Calculated properties

DFT (PBEsol) run on TaNb2Co9, thin film exposing the (0001) face, about 12 Å thick (on the ordered crystal's own axes), with Pt for the outermost Co finished: electronic density of states near the Fermi level (within about 0.2 eV) = 0.851 states/eV per atom, spin polarization around the Fermi energy = 0.45 %, largest atomic spin magnetic moment = 0.358 μ_B
rVV10 run on SnSb3Te6 [Cm, no. 8] finished: electronic density of states near the Fermi level (within about 0.2 eV) = 0.434 states/eV per atom
HSE06 hybrid DFT run on Pd5Sn2 [C2/c, no. 15] finished: electronic density of states near the Fermi level (within about 0.4 eV) = 0.277 states/eV per atom
v2-sregTM run on NbV2 [Fd-3m] (remark: doubtful: the average over energy may be far from the value at the Fermi level itself, and can even change the other way) finished: electronic density of states near the Fermi level (within about 0.4 eV) = 1.329 states/eV per atom
DFT-LDA run on In5Al3Sb8 [Cm, no. 8], neutral interstitial Al (Al_i), 48-atom cell, from the pure elements (remark: doubtful: it includes the strain energy of another functional's geometry) finished: energy of formation = 1.58 eV
HSE06 hybrid DFT run on SrCu2GeS4 [P3_221, no. 154], neutral S vacancy defect (Vac_S) (site 2 of 2), 24-atom cell, from the pure elements (remark: doubtful: it includes the strain energy of another functional's geometry) finished: energy of formation = 2.11 eV
DFT (PBEsol) run on Hf3GeN2 [P63/mmc], neutral Hf interstitial, 48-atom cell, from the pure elements (remark: doubtful) finished: energy of formation = 3.02 eV
r2SCAN meta-GGA run on rock-salt PuAs, (110) facet, 12.2 Å film finished: electronic density of states near the Fermi level (within about 0.2 eV) = 0.971 states/eV per atom, spin polarization around the Fermi energy = 96.09 %, largest atomic spin magnetic moment = 5.209 μ_B
N12 run on VPt12Zn3 [P4/mmm, no. 123] finished: electronic density of states near the Fermi level (within about 0.4 eV) = 0.796 states/eV per atom
vdW-DF2 run on TaRuCoAl [F-43m, no. 216] finished: electronic density of states near the Fermi level (within about 0.4 eV) = 0.590 states/eV per atom, spin polarization around the Fermi energy = 42.83 %, largest atomic spin magnetic moment = 0.795 μ_B
r²SCAN+SOC run on Pt4ZnAu3 [Fmm2, no. 42] finished: average volume per atom = 15.8 Å^3/atom
MACE-MPA-0 (machine-learned potential) run on AgAlO2 [I-42d, no. 122] finished: compression modulus = 98 GPa
PET-OMat-S (machine-learned potential) run on Nb5Te4 [I4/m, no. 87] finished: average volume per atom = 22.7 Å^3/atom; vs experiment: volume 21.63 Å³/atom (diffraction)
HSE06 hybrid DFT run on IrCu2Al9 [P4/mmm], Zn substituting for Al (site 4 of 4), 1 in 36 finished: electronic density of states near the Fermi level (within about 0.4 eV) = 0.269 states/eV per atom
optB88-vdW run on HgZn3Se4 [P3m1, no. 156], (11-20) facet, 6.1 Å film finished: electron affinity χ = 4.03 eV
mTASK run on SrMg2I6 [C2/m, no. 12], ultrathin sheet, 2 layers finished: electron affinity χ = 1.06 eV